## Na2CdTe2 (space group P-4m2)
HSEsol results
computed minimum direct band gap: 2.10 eV
D_calc: 4.02 g cm⁻³

## monoclinic Hg3IBr5 (space group Cc, #9)
HSE06 results
computed minimum direct band gap: 2.91 eV

## tetragonal RbAuF6 (space group P4_2/mcm, #132)
r²SCAN results
computed minimum direct band gap: 2.87 eV

## trigonal CsLiSiF6 (space group P3m1, #156)
r2SCAN0 results
computed minimum direct band gap: 10.89 eV
D_calc: 2.85 g cm⁻³
ΔE vs. competing phases: 69 meV/atom

## K2Au2SnS4 (space group Fddd)
HSE06 results
computed minimum direct band gap: 3.05 eV

## valentinite (Sb2O3)
HSE06 results
computed minimum direct band gap: 3.00 eV
experimental value: optical gap = 3.3 eV (orthorhombic)

## orthorhombic BaZnOS (space group Cmcm, #63)
HSE06 results
computed minimum direct band gap: 3.76 eV

## cubic NbSI (space group F-43m, #216)
r2SCAN+rVV10 results
computed minimum direct band gap: 0.80 eV

## orthorhombic ZnGeTe2 (space group Pnma, #62)
HSE06 results
computed minimum direct band gap: 1.91 eV

## tetragonal CsCuF4 (space group I4/mcm, #140)
HSE06 results
computed minimum direct band gap: 3.31 eV
D_calc: 4.71 g cm⁻³

## trigonal ordered Cs0.5Na0.5TlBeF4 (space group P-3m1, #164)
HSE06 results
computed minimum direct band gap: 6.57 eV
D_calc: 5.34 g cm⁻³
ΔE vs. competing phases: -5 meV/atom

## hexagonal NH4NiCl3 (space group P6_3, #173)
r²SCAN results
computed minimum direct band gap: 2.54 eV

## rhombohedral EuIF (space group R-3m, #166)
r2SCAN+rVV10 results
computed minimum direct band gap: 0.72 eV

## monoclinic BaAg2TiSe4 (space group P2/c, #13)
HSE06 results
computed minimum direct band gap: 2.12 eV

## orthorhombic In2Te3 (space group Imm2, #44)
HSE06 results
computed minimum direct band gap: 0.98 eV
experimental value: In2Te3 (F-43m): smallest direct gap = 1.14 eV (298 K)

## tetragonal RbBa2Ta3O10 (space group I4mm, #107)
HSE06 results
computed minimum direct band gap: 3.84 eV

## monoclinic AlAsO4 (space group P2/c, #13)
PBE results
computed minimum direct band gap: 2.27 eV

## orthorhombic Rb2Hg3Te4 (space group Ibam, #72)
PBE results
computed minimum direct band gap: 1.08 eV

## monoclinic SrO (space group Pm, #6)
HSE06 results
computed minimum direct band gap: 2.22 eV
experimental value: SrO (NaCl structure, Fm-3m): smallest direct gap = 5.79 eV (2 K, at X)

## monoclinic LaBiFeAuO6 (space group Pc, #7)
r2SCAN+U results
computed minimum direct band gap: 1.53 eV

## cubic CsCdCl3 (space group Pm-3m)
HSE06 results
computed minimum direct band gap: 3.72 eV
experimental value: CsCdCl3 (P63/mmc): optical gap = 4.75 eV (optical absorption)

## rutile ZnF2
HSE06 results
computed minimum direct band gap: 6.18 eV
experimental value: band gap = 7.0 eV

## orthorhombic BeSiN2 (space group Pna21)
HSE06 results
computed minimum direct band gap: 6.66 eV
D_calc: 3.26 g cm⁻³
ΔE vs. competing phases: -141 meV/atom
experimental value: density = 3.24 g/cm³ (298 K, X-ray)

## cubic Cs6Mo2O9 (space group Fm-3m, #225), no spin
PBE results
computed minimum direct band gap: 1.65 eV